Computed values

With DFT (r2SCAN), we obtain for In (I4/mmm, no. 139) an atomic volume of 26.4 A^3/atom. In experiments on it, the volume is 26.02 Å³/atom (diffraction).

With PET-MAD-S 1.6 (machine-learned potential), we obtain for the lanthanum platinum silicide LaPt₂Si (R3̄m, no. 166) (uniaxial [112̄0] strain of -1%) an atomic volume of 20.0 A^3/atom.

With vdW-DF-cx, we obtain for 2H-MoTe₂ (uniaxial [112̄0] strain of -2%) an atomic volume of 25.2 A^3/atom. Measurements on unstrained MoTe2 (P63/mmc) find a volume of 24.96 Å³/atom (diffraction).

Calculations on K₂ClBr (R3̄m, no. 166) ((0001)-plane biaxial strain: +2.25%) with DFT (LDA) yield an atomic volume of 30.7 A^3/atom.

With PW91, we obtain for CsCl-type LaZn (Pm-3m) an atomic volume of 26.5 A^3/atom. When LaZn (Pm-3m) is measured, the volume is 26.37 Å³/atom (diffraction).

Calculations on intermetallic Ni₃Cu₃Sn₂ (Amm2, no. 38) ((001)-plane biaxial strain: +2.4%) with DFT-PBEsol yield an atomic volume of 13.4 A^3/atom.

Calculations on Mg₅S₄Se (R3m, no. 160) with MACE-MPA-0 (machine-learned potential) yield an atomic volume of 24.0 A^3/atom.

Calculations on GeSnSTe (P4/mmm, no. 123) (under an applied pressure of 1 GPa) with DFT (r2SCAN) yield an atomic volume of 25.5 A^3/atom.

Calculations on the molybdenum rhenium sulfide MoReS₄ (P6̄m2, no. 187) (under an applied pressure of 6 GPa) with rev-vdW-DF2 yield an atomic volume of 16.1 A^3/atom.

With DFT-PBE, we obtain for intermetallic PtNiCu₆ (P4/mmm, no. 123) ((001)-plane biaxial strain: +3%) an atomic volume of 12.4 A^3/atom.

Calculations on the magnesium zinc tin oxide MgZnSn₂O₆ (R3, no. 146) ((0001)-plane biaxial strain: -2.4%) with DFT-PBEsol yield an atomic volume of 11.1 A^3/atom.

Calculations on BaRuBi2 (I4/mmm) with DFT-PBE yield an atomic volume of 31.4 A^3/atom.